DFT results

According to r2SCAN meta-GGA, Lu2MnCo3 (R-3m) has a cell volume per atom of 15.4 Å³/atom. When Ca2GeO4 (Pnma) is measured, the volume is 14.46 Å³/atom (295 K, diffraction). At the HSE06 hybrid DFT level, K2NiF4-type Ca2GeO4 (I4/mmm) shows a cell volume per atom of 11.6 Å³/atom.